compound; space group; system; functional; remark; result; expt.
CuAu-I ordered In0.5Ga0.5As; -; -; HSE06; -; "computed lowest direct bandgap 0.63 eV; computed Eg^SOC 0.50 eV"; In0.5Ga0.5As (alloy, F-43m): band gap = 0.75 eV, band gap = 0.72 eV (polycrystal, 300 K, direct, n = 5e16 to 2.5e18 cm-3, photoconductivity)
CuInGeS4; I-4; -; r2SCAN+rVV10; -; computed Eg 1.15 eV; -
Sc4N2S3; C2/m; -; r2SCAN; -; heat of formation -2.15 eV per atom; -
rhombohedral Cd1 F6 Pt1; R-3, no. 148; -; r2SCAN; -; magnetic moment 0.00 Bohr magnetons per atom; -
Al2CTe; I-42d; (101) surface; r2SCAN; may be polar; surface energy σ 1.18 J/m²; -
Cu2ZnGeSe2S2; Pmn21; -; HSE06; -; magnetic moment 0.00 Bohr magnetons per atom; -
orthorhombic Cu7 S4; Pnma, no. 62; -; r2SCAN; -; magnetic moment 0.00 Bohr magnetons per atom; -
monoclinic Li2 Nb4 O11; C2/c, no. 15; -; derived from HSE06, and from the study of self-trapping (r2SCAN, with the carrier's self-interaction removed), with any spin-orbit correction; -; computed Eg (incl. any SOC shift) − small electron polaron level depth 3.23 eV; -
rhombohedral In1 Mg2 O6 Sb1; R3, no. 146; -; HSE06; -; computed lowest direct bandgap 4.16 eV; -
rhombohedral B6 Ca1 Hf1 O18 Sr6; R-3, no. 148; (11-20)-oriented surface; G0W0@r2SCAN, with the vacuum from r2SCAN; about 1.2 eV more on a face of like energy; "EA (G0W0) -1.51 eV; G0W0 ionization potential of the most stable surface 6.17 eV"; -
orthorhombic iron monogermanide; Pnma, no. 62; -; r2SCAN; -; compression modulus 131 GPa; FeGe (cubic B20, P213): bulk modulus = 147 GPa (82 K, high-pressure synchrotron powder diffraction)
Na4CoO3; Cc; (10-1) surface; r2SCAN+rVV10; may be polar; surface energy σ 0.65 J/m²; -
monoclinic praseodymium orthotantalate; P21/c, no. 14; -; HSE06; -; volume 13.4 Å^3/atom; -
Zn4TeSe3; Pmm2; -; G0W0 with spin-orbit coupling; -; computed Eg 2.19 eV; -
hexagonal La2 Ni2 Te1; P-6m2, no. 187; -; r2SCAN+rVV10; -; magnetic moment 0.00 Bohr magnetons per atom; -
eta-trimanganese dinitride; -; V(N)^{×}; r2SCAN; -; change in net spin moment caused by a single vacancy 0.23 μ_B; -
BaSeO3; P21/m; -; HSE06; -; "computed lowest direct bandgap 5.28 eV; computed Eg^SOC 5.28 eV"; -
wurtzite cadmium monosulfide; P63mc, no. 186; Al(i); the study of a defect in DD-RSH-CAM (with r2SCAN+rVV10's lattice and size correction); -; deepest defect level from the nearest band edge (DD-RSH-CAM) 0.93 eV; -
tetragonal aluminum orthotantalate; I41md, no. 109; (100)-oriented surface; r2SCAN; -; surface energy σ 1.06 J/m²; -
trigonal scandium tellurate; P321, no. 150; -; r2SCAN+D4; -; magnetic moment 0.00 Bohr magnetons per atom; -
perovskite GdTiO3; -; -; r2SCAN+rVV10; -; "mass per unit volume 7.22 g/cm3; decomposition energy ΔEd (compound minus competing phases) -13 meV per atom; atomization energy per atom 7.11 eV per atom"; -
hexagonal B3 Os2; P63/mmc, no. 194; (10-10)-oriented surface; r2SCAN; -; work function 5.17 eV; -
Pd5GaAs; P4/mmm; (101) surface; r2SCAN; -; work function 4.45 eV; -
tetragonal Pd1 Ti2 V1; P4/mmm, no. 123; -; r2SCAN; -; "shear modulus of elasticity 54 GPa; tensile modulus 143 GPa"; -